Simulation summary

Sn2ZnO3 in Pmmn, two-dimensional crystal, 2 layers
functional: HSE06+D3
electron affinity: 2.6 eV

Y2PdGa in Fm-3m, neutral Pd vacancy (VPd), 32-atom cell
functional: WC
near-Fermi-level density of states (DOS, window half-width ≈ 0.4 eV): 0.707 states/eV per atom

BaMgF4 in Cmcm
functional: HISS
calculated largest spacing between adjacent energy levels near the Fermi level: 10.39 eV
calculated ε(lowest unoccupied) − ε(highest occupied): 10.39 eV
experiment: BaMgF4 (Cmc21): optical gap 9.5 eV (absorption onset from transmission and excitation spectra)

Y3RuAl3Sn2 in P-62m, (10-10) surface, 6.2 Å film
functional: r²SCAN
near-Fermi-level density of states (DOS, window half-width ≈ 0.2 eV): 0.795 states/eV per atom

MgAu14Al in P4/mmm, neutral Au vacancy (VAu) (site 5 of 5), 32-atom cell
functional: r²SCAN
average outward displacement of the defect's nearest neighbors: -0.063 Å
maximum change in position of a host atom: 0.186 Å

SrScP in P4/nmm, (100) surface plane, 16.6 Å film
functional: HSE03
near-Fermi-level density of states (DOS, window half-width ≈ 0.2 eV): 0.642 states/eV per atom

CaNbO3 in Pnma, (001) surface, 8.2 Å film
functional: GGA-PBEsol
vacuum work function: 2.8 eV

HfPt4S2Se8 in P-3m1
functional: LDA
calculated ε(lowest unoccupied) − ε(highest occupied): 0.061 eV